Within HSE06@PBE, Tl6SiGeF14 (Cmmm, #65) (under biaxial strain of +2.4% in the (100) plane) is found to have a calculated band gap of 4.66 eV.

Sc2AlN3 (scandium aluminum nitride) (P-3m1, #164) (uniaxially strained by +0.8% along [0001]) was studied in r2SCAN, where its volume equals 10.4 Å³/atom.

Within PBEsol, AgCrS2 (silver chromium sulfide) (R3m, #160) (uniaxially strained by -1.5% along [1-100]) is found to have a net magnetic moment of 0.75 μB/atom.

Within PET-MAD-S 1.6+D3(BJ) (machine-learned potential), rhombohedral BaTiO3 is found to have a volume of 12.9 Å³/atom. Experimentally, it has a volume of 12.84 Å³/atom (diffraction).

Within HSE06@PBE, Cd4HfSnO8 (cadmium hafnium tin oxide) (P2/m, #10) (under 2.5 GPa) is found to have a calculated band gap of 2.46 eV.

Within r2SCAN, Mg2Zn5O7 (magnesium zinc oxide) (R3m, #160) (under biaxial strain of -0.5% in the (10-10) plane) is found to have a volume of 11.8 Å³/atom.

Within r2SCAN, B2 MnNi is found to have a volume of 12.5 Å³/atom. Experimentally, MnNi (Pm-3m) has a volume of 13.23 Å³/atom (diffraction).

Within r2SCAN, Rb3Sb (rubidium antimonide) (P63/mmc, #194) (in the K3Sb lattice) is found to have a mean distance to the nearest neighbour of 3.531 Å and a mean distance from the Rb site to its first shell of neighbours of 3.851 Å.